With HSE06, we obtain for CrF3O3Rb3 (space group R3) (lattice parameters set to Rb3MoO3F3 values) (remark: without LO-TO splitting) a highest Γ-point phonon frequency of 954 cm^-1. With PET-OMAD-S (machine-learned potential), we obtain for BeS2Se2Zn3 (space group Amm2) (remark: without LO-TO splitting) a highest Γ-point phonon frequency of 486 cm^-1. With PBEsol, we obtain for Al2GaN2P (space group Cm) (+1.2% (100) biaxial strain) (remark: without LO-TO splitting) a highest Γ-point phonon frequency of 663 cm^-1. Measurements on HgI2 (red, P42/nmc) at ambient pressure find a highest zone-centre phonon of 144 cm⁻¹ (single crystal, B1g mode; some weaker modes not observed, Raman). Calculations on β-mercuric iodide (under 2 GPa) with PBEsol+D3(BJ) (remark: doubtful; without LO-TO splitting) yield a highest Γ-point phonon frequency of 145 cm^-1. Experimentally, Ba2CdWO6 (Fm-3m) at ambient pressure has a highest zone-centre phonon of 845 cm⁻¹ (powder, Raman). Calculations on Ba2CdWO6 (space group I4/m) (at 6 GPa) with PBEsol (remark: without LO-TO splitting) yield a highest Γ-point phonon frequency of 848 cm^-1. Calculations on In2MoO8S (space group Cmmm) with MACE-MPA-0 (machine-learned potential) (remark: without LO-TO splitting) yield a highest Γ-point phonon frequency of 729 cm^-1. With r2SCAN, we obtain for IrSnTe4 (space group C2/m) ([001] axis strained uniaxially by +4.5%) (remark: without LO-TO splitting) a highest Γ-point phonon frequency of 164 cm^-1. With PET-MAD-S 1.6+D3(BJ) (machine-learned potential), we obtain for AgS2Y (space group P3m1) (remark: without LO-TO splitting) a highest Γ-point phonon frequency of 326 cm^-1. Calculations on V2MoIr (space group Fm-3m) with optB86b-vdW (remark: without LO-TO splitting) yield a highest Γ-point phonon frequency of 223 cm^-1. With HSE03, we obtain for La2PdTe (space group R-3m) (remark: without LO-TO splitting) a highest Γ-point phonon frequency of 129 cm^-1. Calculations on GeNTi2 (space group R-3m) with PET-OMAD-S (machine-learned potential) (remark: without LO-TO splitting) yield a highest Γ-point phonon frequency of 602 cm^-1. With r2SCAN, we obtain for C2GePb5 (space group Pmm2) (remark: without LO-TO splitting) a highest Γ-point phonon frequency of 537 cm^-1. With HSE06, we obtain for Heusler Ru2SnTi (remark: without LO-TO splitting) a highest Γ-point phonon frequency of 241 cm^-1. With SevenNet-0+D3(BJ) (machine-learned potential), we obtain for CaI4Sr (space group P2/m) ((100) plane strained biaxially by +2%, remaining dimensions unchanged) (remark: without LO-TO splitting) a highest Γ-point phonon frequency of 166 cm^-1. Calculations on CdMgS2 (space group Pmn21) ([001] axis strained uniaxially by +2.4%) with r2SCAN (remark: without LO-TO splitting) yield a highest Γ-point phonon frequency of 350 cm^-1. With PET-MAD-S 1.6 (machine-learned potential), we obtain for dihafnium silicide (space group I4/mcm) ([110] axis strained uniaxially by +2%) (remark: without LO-TO splitting) a highest Γ-point phonon frequency of 325 cm^-1. With PBEsol, we obtain for MgSSe4Zn4 (space group I-4m2) (remark: without LO-TO splitting) a highest Γ-point phonon frequency of 342 cm^-1. With HSE06, we obtain for F6MnPb (space group R-3m) (remark: without LO-TO splitting) a highest Γ-point phonon frequency of 625 cm^-1. With SevenNet-0 (machine-learned potential), we obtain for CdF6Si (space group R-3) (-1% (10-10) biaxial strain) (remark: without LO-TO splitting) a highest Γ-point phonon frequency of 678 cm^-1. Calculations on AsHgLaO (space group P4/nmm) with optB88-vdW+U (remark: without LO-TO splitting) yield a highest Γ-point phonon frequency of 369 cm^-1. With r2SCAN, we obtain for Ba2Ta2O7 (space group Cmcm) (at 20 GPa) (remark: without LO-TO splitting) a highest Γ-point phonon frequency of 943 cm^-1. Calculations on Ca3OSi (space group Imma) (+2% (001) biaxial strain) with optPBE-vdW (remark: without LO-TO splitting) yield a highest Γ-point phonon frequency of 370 cm^-1. With PET-MAD-S 1.6 (machine-learned potential), we obtain for AsSbSiZn (space group Cc) (remark: without LO-TO splitting) a highest Γ-point phonon frequency of 366 cm^-1. With PBEsol, we obtain for HgMgTe2 (space group I-42d) (under 1 GPa) (remark: without LO-TO splitting) a highest Γ-point phonon frequency of 263 cm^-1. With PBEsol, we obtain for ZrTiN2 (space group P-6m2) (remark: without LO-TO splitting) a highest Γ-point phonon frequency of 679 cm^-1. As measured, unstrained SrO (Fm-3m) has a highest zone-centre phonon of 227 cm⁻¹ (infrared dielectric response). Calculations on B1 strontium oxide (-0.8% (001) biaxial strain) with r2SCAN (remark: without LO-TO splitting) yield a highest Γ-point phonon frequency of 231 cm^-1. With optB88-vdW, we obtain for Al2NiPt (space group P4/mmm) (remark: without LO-TO splitting) a highest Γ-point phonon frequency of 322 cm^-1. Calculations on Al3As2InN2 (space group P3m1) with MACE-MPA-0 (machine-learned potential) (remark: without LO-TO splitting) yield a highest Γ-point phonon frequency of 659 cm^-1. Calculations on CrB-type zirconium monosilicide (+1% (010) biaxial strain) with r2SCAN (remark: without LO-TO splitting) yield a highest Γ-point phonon frequency of 383 cm^-1. With PET-OMAD-S+D3(BJ) (machine-learned potential), we obtain for MgHgZn2S4 (space group P-4m2) (remark: without LO-TO splitting) a highest Γ-point phonon frequency of 395 cm^-1. Calculations on AgGa4InS4Se4 (space group P-42m) (applied [110]–[001] shear of +0.75%) with PBEsol (remark: without LO-TO splitting) yield a highest Γ-point phonon frequency of 337 cm^-1. Calculations on CoIrNb (space group P63/mmc) (under 4 GPa) with PBEsol (remark: without LO-TO splitting) yield a highest Γ-point phonon frequency of 263 cm^-1.